| Crystal | Symmetry | Functional | G-modulus [GPa] | E-modulus [GPa] | Poisson's ratio σ | Calculated density [g/cc] | Bulk modulus −V(∂P/∂V) [GPa] | Universal anisotropy index (5G_V/GR + KV/KR − 6) | lab value |
|---|---|---|---|---|---|---|---|---|---|
| ScZrPd intermetallic | P4mm | r²SCAN | 37.7 | 101 | 0.34 | 6.73 | 101 | 1.1 | - |
| C1 Gd2 N6 Si4 | P2₁/c | r²SCAN | 106 | 265 | 0.25 | 5.64 | 174 | 0.15 | - |
| CoRhIr₆ intermetallic | P4/mmm | r²SCAN | 206 | 513 | 0.25 | 19.8 | 337 | 0.24 | - |
| Y₂Zn₇Ga intermetallic | P4̄m2 | r²SCAN | 40.4 | 105 | 0.30 | 6.61 | 86.4 | 0.25 | - |
| La₃Co₂Ga₃ intermetallic | C2/m | r²SCAN | 31.5 | 81.6 | 0.29 | 7.06 | 64.1 | 3.0 | - |
| Y3Pt7Au2 | R-3m | r²SCAN | 53.2 | 145 | 0.36 | 15 | 175 | 1.0 | - |
| BiCuPtS₃ (bismuth copper platinum sulfide) | P2₁2₁2₁ | r²SCAN | 26.7 | 71.3 | 0.33 | 7.72 | 70.1 | 0.89 | - |
| Sc₃Mg₂Pd₂ intermetallic | C2/m | r²SCAN | 29.1 | 76.3 | 0.31 | 4.53 | 66.3 | 0.67 | - |
| wurtzite MgSe | P6₃mc | r2SCAN+rVV10 | 16.8 | 45.4 | 0.35 | 3.29 | 50.9 | 0.08 | MgSe (Fm-3m): bulk modulus 62.8 GPa (powder, energy-dispersive X-ray diffraction under pressure); MgSe (rock salt, Fm-3m): density 4.2 g/cm³ |
| La₃RhIn₃Ge₂ (lanthanum rhodium indium germanide) | P6̄2m | r²SCAN | 47.0 | 116 | 0.24 | 7.56 | 73.9 | 0.27 | - |
| Ni2PtGa | P4/mmm | r²SCAN | 91.3 | 239 | 0.31 | 12.7 | 212 | 0.60 | - |
| TiNi₄Pt intermetallic | F4̄3m | r²SCAN | 109 | 282 | 0.29 | 11.1 | 227 | 0.03 | - |